First-principles data

1. KAgIrF7 in C2/c: r2SCAN volume 17 Å³ per atom
2. Cs2CuO2 in P42/mbc: r2SCAN+rVV10 volume 23 Å³ per atom; vs experiment: Cs2CuO2 (I4/mmm): volume 23.03 Å³/atom (diffraction)
3. HgCoGeS4 in I-42m: r2SCAN volume 22 Å³ per atom
4. Cs2Te in Cmcm: r2SCAN volume 56 Å³ per atom
5. LiBa4SbSe3 in P63/mmc: r2SCAN volume 35 Å³ per atom
6. Sb6O13 in Cm: r2SCAN volume 15 Å³ per atom
7. HgFePt2O6 in Cmmm: r2SCAN+U volume 12 Å³ per atom
8. LiPrPtSn in P63mc: r2SCAN volume 22 Å³ per atom
9. MgAs4 in P41212: r2SCAN volume 23 Å³ per atom; vs experiment: volume 22.91 Å³/atom (diffraction)
10. LuGaN2 in P3m1: r2SCAN volume 13 Å³ per atom
11. LiCa2F5 in C2/c: PBE volume 12 Å³ per atom
12. CaEu2H6 in I4/mmm: r2SCAN+rVV10 volume 14 Å³ per atom
13. LiBaPb2MgF9 in Cm: HSE06 volume 14 Å³ per atom
14. ScRe2 in P63/mmc: r2SCAN volume 17 Å³ per atom; vs experiment: volume 17.23 Å³/atom (diffraction)
15. Mn3Sn2Sb in Cmcm: r2SCAN volume 21 Å³ per atom
16. half-Heusler ZrIrSb: r2SCAN+D3 volume 21 Å³ per atom
17. Hg3(AsO4)I in Pc: HSE06+D3 volume 17 Å³ per atom
18. NaMoSe2 in P-1, NSP calculation: r2SCAN volume 20 Å³ per atom
19. La3N2Br3 in Cmcm: PBE volume 26 Å³ per atom
20. CeNiSn in Pnma: PBE volume 22 Å³ per atom; vs experiment: volume 21.77 Å³/atom (diffraction)
21. B2O3 in Fmm2: HSE06 volume 12 Å³ per atom; vs experiment: B2O3 (P3121): volume 9.05 Å³/atom (diffraction)
22. Re4Os2BeB2 in Pbcn: r2SCAN volume 12 Å³ per atom
23. Ba2Rh3Pb in R-3m: r2SCAN volume 23 Å³ per atom
24. elpasolite-type K2NaGaF6 in Fm-3m: r2SCAN volume 14 Å³ per atom
25. CoO2H in Pa-3: r2SCAN+rVV10 volume 6 Å³ per atom; vs experiment: CoO2H (P63/mmc): volume 7.77 Å³/atom (diffraction)
26. hexagonal SrNiO3: PBE volume 12 Å³ per atom
27. BHF2 in P41212: r2SCAN+D4 volume 13 Å³ per atom
28. KPt3B2 in P6/mmm: r2SCAN volume 15 Å³ per atom
29. TiIF3 in Cmcm: r2SCAN+D4 volume 22 Å³ per atom
30. AlVO4 in I-4: r2SCAN volume 20 Å³ per atom
31. Y(OH)F2·H2O in C2/m: r2SCAN+rVV10 volume 9 Å³ per atom
32. LaFe2PN in Cmcm: r2SCAN volume 14 Å³ per atom